Crystal	Symmetry	System	Method	Volume [Å³/atom]	lab value
oP10-FeB₄	-	under biaxial strain of -1.5% in the (001) plane	PET-OMat-S (machine-learned potential)	7.0	unstrained FeB4 (Pnnm): volume = 7.28 Å³/atom (diffraction)
Co1 Cu1 S4 Sn1	Imma	-	GGA-PBEsol	17.3	-
Cd1 Hg3 Te4	Amm2	-	vdW-DF	39.4	-
Cr1 I6 Mn2	C2/m	under biaxial strain of +1% in the (001) plane	rev-vdW-DF2	33.2	-
Nb1 Se6 Te2 Ti3	P3m1	-	optPBE-vdW	24.8	-
Al1 H6 Li1 Rb2	Fm-3m	-	HSE	13.1	-
Al1 Ba2 Co1	R3m	-	PET-OMat-S (machine-learned potential)	35.3	-
HfVSe2Te2	Cm	-	rVV10	26.4	-
Co2 Mn1 Os4 Pd1	I4/mmm	-	MACE-MPA-0 (machine-learned potential)	13.5	-
B4 C4 La1	P-6m2	-	N12	12.6	-
Hg1 Pb1 Te2	C2/m	R-3m configuration	MACE-MPA-0 (machine-learned potential)	32.8	-
Hg1 Mg4 Te5	R3m	-	GGA-PBEsol	33.6	-
B4 Hf3	Immm	-	PET-OMat-S (machine-learned potential)	11.6	-
Ag2 La1 Y3	P4/mmm	uniaxial strain ε = +2.4% along [110]	r²SCAN	28.1	-
C₆H₁₀S₂	P2₁/c	under biaxial strain of +0.75% in the (001) plane	r²SCAN+rVV10	10.5	-
S2 Si1	Pa-3	-	rev-vdW-DF2	15.8	S2 Si1 (I-42d): volume = 21.34 Å³/atom (diffraction)
S2 Se2 Te2 Zr3	P1	67% unlike-species pairs, P1 ordering	r²SCAN+D3(BJ)	27.0	-
Se2I	C2/m	-	HSE06+D3(BJ)	29.2	-
Ag3 Ba2 Sn4 Zn1	P-4m2	-	BEEF-vdW	28.0	-
Y6NbS12	R-3	-	MACE-MPA-0 (machine-learned potential)	23.5	-
Bi1 La6 Sb1 Se6	Cm	-	MACE-MPA-0 (machine-learned potential)	36.6	-
Ag1 Cd2 Pt3	P4/mmm	-	PET-OMAD-S (machine-learned potential)	16.3	-
Ag1 C1 N1 Se1	Pnnm	-	SevenNet-l3i5 (machine-learned potential)	24.1	-
HfZrCuAuSn4	Pmm2	-	GGA-PBEsol	20.1	-
Cr2 N5 Nb2 Ta1	Imm2	at a pressure of 10 GPa	PET-OMat-S (machine-learned potential)	9.8	-
FePtAgCu	I-4m2	-	vdW-DF2	15.9	-
Rb2YBiS4	P2/m	-	HSE	28.0	-
Si4AsN3O2	Cc	P1 order with 31% unlike pairs	MACE-MPA-0 (machine-learned potential)	13.9	-
K1 Pb2 Rb3 Zn2	Pm	-	PET-OMAD-S (machine-learned potential)	38.9	-
Ag2 Se1 Sr1 Te1	P3m1	under biaxial strain of +1.5% in the (10-10) plane	PET-OMAD-S (machine-learned potential)	26.3	-
Na1 Sb1 Te2	Amm2	50% unlike-species pairs, P1 ordering	GGA-PBEsol	30.7	-
Cu6 S8 Sn1 Te1	F-43m	-	MACE-MPA-0 (machine-learned potential)	20.5	-